First-principles data

* TiO2 (space group P3221): PBEsol ΔEf -3.04 eV per atom [measured: TiO2 (TiO2 type): formation enthalpy -945 kJ/mol]
* InGa3P3Sb (space group Pmm2): PBE volume 24.1 Å³ per atom
* WMoS4 (space group R3m), -2.4% biaxial strain in the (0001) plane: MACE-MPA-0+D3(BJ) (machine-learned potential) volume 17.0 Å³ per atom
* Cd5HgS3Te3 (space group P3m1), -1% biaxial strain in the (11-20) plane: RPBE computed Eg 0.00 eV
* NiAs-type VP: RPBE (remark: doubtful: a missing or small moment may come from starting with too little spin, or none) ΔEf -0.79 eV per atom [measured: formation enthalpy -255.2 kJ/mol (298 K, relative to red phosphorus)]
* CoNiCuAl3 (space group P3m1): EAM (force field) Voigt–Reuss–Hill shear modulus 21.92 GPa, Hill Young's modulus EH 60.59 GPa, elastic constant C11 150.2 GPa, elastic constant C12 64.47 GPa, elastic constant C13 42.86 GPa, elastic constant C33 169.1 GPa
* Ga2PAs (space group Pm), -1.2% (010) biaxial strain: PBE CBM effective mass 0.06 m0
* CdZnS2 (space group P3m1): PBE+D3 Voigt–Reuss–Hill shear modulus 22.61 GPa, Hill Young's modulus EH 60.86 GPa, elastic constant C11 94.04 GPa, elastic constant C12 50.68 GPa, elastic constant C13 46.00 GPa
* IrRhCo2 (space group Cm), uniaxially strained by +2% along [010]: PBEsol lattice parameter a 8.564 Å, lattice parameter b 2.675 Å, unit-cell edge length c 4.372 Å, density 13.97 g/cc, average nearest-neighbor distance 2.525 Å, distance from rhodium to the closest atom in its first coordination shell 2.531 Å
* MoSeTe (space group P63mc), -0.5% (0001) biaxial strain: PBE+D2 energy difference ΔE with respect to the unstrained lattice 0.686 meV per atom, mean in-plane normal stress in the tension-positive convention -0.971 GPa
* Sn6SiC3 (space group R3m): rev-vdW-DF2 N(E) within ~0.2 eV of EF 0.402 states/eV per atom
* KYSi2O6 (space group P4/mmm), at 4 GPa: PBEsol elastic constant C33 418.8 GPa, elastic constant C44 218.9 GPa
* CaF2 (space group Fm-3m), +3% uniaxial strain along [001]: PBEsol computed direct band gap 7.254 eV [measured: unstrained CaF2 (Fm-3m): smallest direct gap 12.1 eV (far-UV reflectance)]
* Mg4I5Br3, two-dimensional crystal, biaxial in-plane strain ε = +1.5%: PBEsol computed direct band gap 3.726 eV
* MnFeCo (space group I4mm), uniaxially strained by -2% along [110]: MACE-MPA-0 (machine-learned potential) volume 11.1 Å³ per atom
* InAlO3 (space group R3), -1.5% (0001) biaxial strain: PBEsol lattice parameter a 5.016 Å, unit-cell edge length c 15.13 Å, density 5.736 g/cc, average nearest-neighbor distance 1.935 Å, distance from aluminum to the closest atom in its first coordination shell 1.866 Å, maximum first-shell bond length around aluminum 1.988 Å
* LaBiIn2O6 (space group P-3m1), -2.4% (0001) biaxial strain: PBEsol hole conductivity effective mass (directional harmonic mean) 1.872 m0, energy difference ΔE with respect to the unstrained lattice 11.10 meV per atom, mean in-plane normal stress in the tension-positive convention -4.938 GPa
* TiWO5 (space group I4mm), at 8 GPa: PBE (remark: doubtful) CBM effective mass 0.38 m0
* Pt2NiGe2 (space group Amm2), at 2.5 GPa: optB86b-vdW N(E) within ~0.2 eV of EF 0.423 states/eV per atom
* Zn4S2SeTe (space group P3m1): PBE+D3 computed direct band gap 0.683 eV
* NiW3 (space group Fm-3m): PBEsol Voigt–Reuss–Hill shear modulus 50.43 GPa, Hill Young's modulus EH 143.0 GPa, elastic constant C11 299.4 GPa, elastic constant C12 283.7 GPa, elastic constant C44 132.8 GPa, ν (Hill average) 0.417
* MgCd2CoO4 (space group Cm), uniaxially strained by -4.5% along [001]: PBEsol volume 13.6 Å³ per atom
* CrO2 (space group Pbcn): PBEsol density 5.074 g/cc, average nearest-neighbor distance 1.878 Å, lattice parameter a 4.270 Å, lattice parameter b 5.345 Å, unit-cell edge length c 4.818 Å, minimum distance from Cr to any other atom 1.878 Å [measured: CrO2 (P42/mnm): density 4.9 g/cm³]
* SbB3N4 (space group P-6m2): rev-vdW-DF2 density 3.854 g/cc, average nearest-neighbor distance 1.737 Å, lattice parameter a 3.007 Å, unit-cell edge length c 11.57 Å, mean bond length between the Sb site and its 3 nearest neighbours 1.736 Å
* antiperovskite Na3OI, +2.4% (001) biaxial strain: PBE volume 22.0 Å³ per atom
* Pb2Al (space group I4/mmm): LDA (remark: doubtful) Fermi velocity averaged over the Fermi surface 9.977 10⁵ m/s
* Au5Cu3Sn8 (space group C2/m), -1.5% (001) biaxial strain: PBE volume 21.8 Å³ per atom
* Ag2NiAl (space group P3m1), at 2.5 GPa: r2SCAN (remark: doubtful) Fermi velocity averaged over the Fermi surface 5.816 10⁵ m/s
* Hf3NbO8 (space group P-4m2): r2SCAN volume 10.8 Å³ per atom
* LuH3O3 (space group P63): TPSS (remark: doubtful: the cell may not be fully relaxed) hole conductivity effective mass (directional harmonic mean) 1.018 m0
* Cu6ZnGe (space group P-6m2), -0.8% biaxial strain in the (0001) plane: PET-OMAD-S (machine-learned potential) energy difference ΔE with respect to the unstrained lattice 1.119 meV per atom, mean in-plane normal stress in the tension-positive convention -1.864 GPa
* WSiC2 (space group P3m1), -1% (0001) biaxial strain: PBEsol lattice parameter a 3.061 Å, unit-cell edge length c 11.15 Å, density 8.657 g/cc, average nearest-neighbor distance 1.928 Å, distance from tungsten to the closest atom in its first coordination shell 2.007 Å, maximum first-shell bond length around tungsten 2.097 Å